CrMoN2 [No. 164], P-3m1 chemical order, 62% hetero-pairs | SevenNet-l3i5 (machine-learned potential) (remark: doubtful: the cells may differ in a second way, such as a distortion that only some of them made, so their differences needn't come from the stated change) | formation enthalpy: -0.5 eV per atom
δ′-LiAl3 [Pm-3m], +0.75% uniaxial strain along [111] | DFT (LDA) | lowest Γ-point phonon frequency excluding acoustic modes (imaginary reported as negative): 215.4 1/cm
Ge2NI [No. 31] | rev-vdW-DF2 | density: 5.511 g/cm^3 | avg. NN distance rNN: 2.209 angstrom | a: 3.637 angstrom | lattice parameter b: 11.29 angstrom | lattice parameter c: 4.201 angstrom | average distance from the I site to its 2 nearest neighbors: 2.853 angstrom
cubic tin telluride, +0.75% (0001) biaxial strain | DFT-PBEsol | a: 6.305 angstrom | density: 6.529 g/cm^3 | avg. NN distance rNN: 3.152 angstrom | minimum distance from Te to its nearest neighbors: 3.152 angstrom | longest Te–neighbour distance in the first coordination sphere: 3.153 angstrom | out-of-plane strain ε⊥ for the (0001) orientation: -0.768 % [experiment: unstrained SnTe (Fm-3m): density = 6.445 g/cm³ (single crystal, 300 K); unstrained SnTe (rock-salt, Fm-3m): a = 6.33 Å (300 K)]
Mg3ZnO4 [No. 221], under an applied pressure of 10 GPa | DFT-r2SCAN | low-frequency dielectric constant: 10
Ga2Al2PSb3 [No. 115] | DFT-PBEsol | formation enthalpy: -0.1 eV per atom
Lu2ZnS4 [No. 227] | PET-OMat-S+D3(BJ) (machine-learned potential) | average volume per atom: 22 Å^3/atom
MgGeZn2O4 [No. 111] | DFT-PBE | directionally averaged hole effective mass (harmonic mean): 1.774 m₀
BaSrZr2O6 [No. 121] | DFT-PBEsol | a: 5.814 angstrom | lattice parameter c: 8.377 angstrom | density: 5.903 g/cm^3 | avg. NN distance rNN: 2.211 angstrom | shortest Zr nearest-neighbor distance: 2.094 angstrom
Mg2CdZnO4 [No. 6], (001) plane strained biaxially by +2%, remaining dimensions unchanged | DFT-PBEsol (remark: doubtful) | low-frequency dielectric constant: 9
FePdSi4 [No. 166], -1.5% (0001) biaxial strain | DFT-r2SCAN | out-of-plane strain ε⊥ for the (0001) orientation: 1.094 %
Fe7Co6Ni [No. 10], +1% (001) biaxial strain | DFT-r2SCAN | magnetization M: 2.4 Bohr magnetons per atom
3C-silver | DFT-r2SCAN | compression modulus: 105 GPa [experiment: bulk modulus = 103.6 GPa (single crystal, from (C11+2C12)/3, ultrasonic)]
Pb2SnTiO6 [No. 99] | DFT-PBEsol | lowest Γ-point phonon frequency excluding acoustic modes (imaginary reported as negative): -90.95 1/cm | mean electronic dielectric constant ε∞: 6.768 | n∞ (orientational average): 2.602 | refractive index difference ne − no: -0.075
Os [P63/mmc] | DFT-PBEsol | average volume per atom: 14 Å^3/atom [experiment: volume = 13.99 Å³/atom (diffraction)]
Pb2HfGeN4 [No. 8] | WC | directionally averaged hole effective mass (harmonic mean): 0.832 m₀
Hg2SeTe [No. 115] | DFT-PBE (remark: without LO-TO splitting) | highest Γ-point phonon frequency: 136 1/cm
GaAlO3 [R3m] | r2SCAN+D3(BJ) (remark: doubtful) | directionally averaged hole effective mass (harmonic mean): 1.335 m₀
SrCo3Ir4O12 [Im-3] | DFT-r2SCAN | highest spin moment of any atom: 2.270 Bohr magnetons
TiMoH [Amm2], -1.6% biaxial strain in the (001) plane | PET-OMat-S (machine-learned potential) | average volume per atom: 12 Å^3/atom
TiWTaC3 [No. 156], -1% (0001) biaxial strain | PET-MAD-S 1.6 (machine-learned potential) | E_strained − E_unstrained: 2.761 meV atom⁻¹ | mean in-plane stress (negative in compression): -4.226 GPa
Ti8C5 [R-3m] | DFT-PBEsol | average volume per atom: 12 Å^3/atom
HgSe (mercury selenide) [No. 63] | rev-vdW-DF2 | calculated bandgap energy: 0.0 eV [experiment: HgSe (F-43m): band gap = 0.0 eV (zero-gap material)]
SmNi2Si3 [No. 191] | DFT-PBEsol | average volume per atom: 14 Å^3/atom
KNbO3 (potassium niobate) [No. 99], +2.4% strain along the [100] axis, no transverse cell relaxation | DFT-PBEsol (remark: without LO-TO splitting) | highest Γ-point phonon frequency: 573 1/cm [experiment: unstrained KNbO3 (orthorhombic perovskite, Amm2): highest zone-centre phonon = 600 cm⁻¹ (ceramic, 300 K, Raman)]
Ba2AgSb [No. 225], +3% (001) biaxial strain | optB88-vdW | E_strained − E_unstrained: 14.07 meV atom⁻¹ | mean in-plane stress (negative in compression): 1.962 GPa
Nb4RuAlC2 [No. 164], +2.25% shear deformation between [0001] and [11-20] | DFT-PBEsol | electronic DOS in a window of about ±0.4 eV centered on the Fermi energy: 0.499 states/eV per atom
GaAlPN [No. 25] | PET-OMat-S (machine-learned potential) | lowest Γ-point phonon frequency excluding acoustic modes (imaginary reported as negative): 150.5 1/cm
HfNbCSi [R3m] | DFT-PBE | average volume per atom: 15 Å^3/atom
InGaAlN3 [No. 36], +0.5% (010) biaxial strain | DFT-PBEsol | calculated bandgap energy: 1.4 eV
WMo3S5Se3 [No. 8] | PBE+D3(BJ) | average volume per atom: 18 Å^3/atom
WRuO4 [No. 65], -2% (010) biaxial strain | DFT-PBE | electronic DOS in a window of about ±0.2 eV centered on the Fermi energy: 0.441 states/eV per atom | mean in-plane stress (negative in compression): -14.02 GPa